Simulation summary

## Fr4K2ICl5 (P-3m1)
TPSS results
remark: doubtful: it includes the strain energy of another functional's geometry
formation energy: -1.9 eV per atom

## Ti2PdZn (I4/mmm, no. 139)
DFT-PBEsol results
remark: without LO-TO splitting
highest zone-center phonon: 291 cm⁻¹

## Y3PdZn3Ge2 (P31m, no. 157), neutral Zn-on-Ge antisite defect, 54-atom cell, from the pure elements
DFT-HSE06 results
remark: doubtful: it includes the strain energy of another functional's geometry
formation energy: 1.5 eV

## Al4Si (I4/m, no. 87), (001) surface plane, 14.1 Å film
DFT-PBEsol results
surface energy: 1.0 J/m²

## Fe2Ir5Ni2, (001) surface slab, about 11 Å thick (on the ordered crystal's own axes), with Ru for the outermost Fe
DFT-r2SCAN results
remark: doubtful
work function: 5.3 eV

## Ru2CoNi (P-6m2, no. 187), (11-20) surface plane, 3.9 Å film
DFT-HSE06 results
computed band gap: 0.0 eV

## Hf5C4N (I4/m, no. 87)
PET-OMat-S (machine-learned potential) results
lowest optical phonon at the zone centre (negative if imaginary): 145.2 cm⁻¹

## MgNiSi (I4/mmm, no. 139), neutral missing Ni atom, 30-atom cell
DFT-HSE06 results
density of states within about 0.4 eV of the Fermi level: 0.300 states/eV per atom

## Mg2Hf2Pt3 (Cm, no. 8)
PET-MAD-S 1.6 (machine-learned potential) results
volume: 18 Å³ per atom

## TaNbMo5P7 (P3m1, no. 156), neutral H interstitial, 42-atom cell, from the pure elements
r2SCAN-L results
remark: doubtful: it includes the strain energy of another functional's geometry
formation energy: 0.0 eV

## ordered In0.75Ga0.25As0.5Sb0.5 (Amm2, no. 38)
DFT-PBEsol results
computed band gap: 0.0 eV

## Y3SeS2 (P-3m1, no. 164), neutral N interstitial, 24-atom cell, from the pure elements
DFT (LDA) results
remark: doubtful: it includes the strain energy of another functional's geometry
formation energy: -1.3 eV

## HPbSeBr (C2/m, no. 12), Te dopant on a Br site, 1 in 6
SevenNet-l3i5 (machine-learned potential) results
remark: doubtful: it includes the strain energy of another functional's geometry
substitution energy: 1.2 eV

## La6BiSe5 (C2/m, no. 12), (010) surface plane, 19.5 Å film
DFT-r2SCAN results
density of states within about 0.2 eV of the Fermi level: 0.538 states/eV per atom

## ScSbNi2O6 (R3), Ge substituting for Ni (site 2 of 2), 1 in 8
DD-RSH-CAM results
computed widest gap near the Fermi level: 3.172 eV
computed gap between filled and empty levels: 3.172 eV
net spin moment of the cell: 2 μB
largest spin moment on one atom: 1.818 μB

## Y4ScP5 (I4/m, no. 87), neutral interstitial P, 30-atom cell, from the pure elements
SCAN+rVV10 results
remark: doubtful: it includes the strain energy of another functional's geometry
formation energy: 2.5 eV

## Mg3BN3 (P4/mmm, no. 123), Li dopant on a Mg site (4-fold site), 1 in 24
TASK results
remark: doubtful
net spin moment of the cell: 0.133 μB
largest spin moment on one atom: 0.025 μB

## ordered Ga0.75Al0.25P0.5As0.5 (Amm2, no. 38)
DFT-r2SCAN results
lattice constant a: 3.936 Å
lattice constant b: 7.866 Å
lattice constant c: 11.12 Å

## Mg2CdZnSe4 (P3m1)
PET-OMAD-S (machine-learned potential) results
elastic constant C44: 12.03 GPa
Poisson's ratio (Hill average): 0.365
longitudinal speed of sound in a polycrystal: 3.971 km/s
transverse speed of sound in a polycrystal: 1.829 km/s
elastic Debye temperature: 207.9 K

## TaSi2C3 (Cmc21, no. 36), (010) surface plane, 8.5 Å film
DFT-PBEsol results
computed band gap: 0.0 eV

## FeRhCoGa (F-43m, no. 216), (110) surface plane, 4.1 Å film
HISS results
remark: doubtful: the cells may be in different spin or electronic states, so their differences needn't come from the stated change
density of states within about 0.2 eV of the Fermi level: 0.330 states/eV per atom
spin polarisation near the Fermi level: 7.22 %
largest spin moment on one atom: 3.464 μB

## ordered Mg1.5Zn0.5ScAu (P-4m2, no. 115), Ni dopant on a Zn site, 1 in 4
DFT-r2SCAN results
substitution energy: 0.3 eV

## CaGe2O5 (P-1, no. 2)
GW (G0W0 from r2SCAN) results
computed widest gap near the Fermi level: 5.246 eV
computed gap between filled and empty levels: 5.246 eV

## MgSc2Br6 (C2/m), neutral Sc vacancy, 27-atom cell, from the pure elements
rVV10 results
formation energy: 0.3 eV

## TiO2-II
DFT-r2SCAN results
density: 4.307 g/cm³
mean distance to the nearest neighbour: 1.881 Å
lattice constant a: 4.550 Å
lattice constant b: 5.515 Å
lattice constant c: 4.909 Å
mean distance from Ti to its 6 nearest neighbours: 1.973 Å
observed: density 4.329 g/cm³ (TiO2 II (α-PbO2 type)), a = 4.531, b = 5.501, c = 4.906 Å (powder, on the paper's own axes)

## GdVO4 (I41/amd, no. 141)
DD-PBE0 results
computed widest gap near the Fermi level: 4.911 eV
computed gap between filled and empty levels: 4.911 eV
largest spin moment on one atom: 6.838 μB

## CoAl6Si2 (P31m, no. 157), neutral missing Si atom, 27-atom cell
DFT-PBEsol results
density of states within about 0.4 eV of the Fermi level: 0.327 states/eV per atom

## V3Mo8 (C2/m, no. 12), Cr dopant on a vanadium site (site 2 of 2), 1 in 9
HISS results
density of states within about 0.4 eV of the Fermi level: 0.403 states/eV per atom

## Ti6Ga2As (P-62m, no. 189), Li dopant on a Ga site, 25% Li
DFT-PBEsol results
density of states within about 0.4 eV of the Fermi level: 1.042 states/eV per atom

## Ca3Pt4Ga2 (C2/m)
WC results
remark: doubtful: it includes the strain energy of another functional's geometry
formation energy: -0.9 eV per atom

## AgZn3GaS5 (P1, no. 1), In dopant on a Zn site (site 4 of 6), 1 in 12
DFT-r2SCAN results
net spin moment of the cell: 0.930 μB
largest spin moment on one atom: 0.226 μB

## ordered AlAs0.2Sb0.8 (Imm2, no. 44)
DFT-HSE06 results
computed smallest direct gap: 1.575 eV